Q: What does r²SCAN give for AuSbTe [C2/m]?
A: The volume is 26.4 Å³ per atom.

Q: What does r²SCAN give for ScMgH4 [R-3m]?
A: The volume is 8.9 Å³ per atom.

Task: estimate the r²SCAN result for VSiP [P4/nmm].
Answer: volume 13.2 Å³ per atom

Task: estimate the r2SCAN+D4 result for Li4AlH3O2 [P-3m1].
Answer: volume 7.9 Å³ per atom

Task: estimate the r²SCAN result for SrBeAsH [P4/nmm].
Answer: volume 17.0 Å³ per atom

Task: estimate the r²SCAN result for MgZrIr2 [Fm-3m].
Answer: volume 16.3 Å³ per atom

Q: What does r2SCAN+rVV10 give for La2BeSi5 [Amm2]?
A: The volume is 19.0 Å³ per atom.

Task: estimate the r²SCAN result for LaLu5Ru2Rh2 [Cm].
Answer: volume 22.8 Å³ per atom

Q: What does r²SCAN give for Li4TaAs3 [Ibca]?
A: The volume is 20.3 Å³ per atom.

Q: What does HSE06+D3 give for AgGaBr4 [P-42c]?
A: The volume is 31.7 Å³ per atom.

Task: estimate the r²SCAN result for calcium chloride iodide [P3m1].
Answer: volume 35.3 Å³ per atom

Q: What does r²SCAN give for cerium monosilicide [Pnma]?
A: The volume is 24.4 Å³ per atom.
Experimentally, it has a volume of 24.42 Å³/atom (diffraction).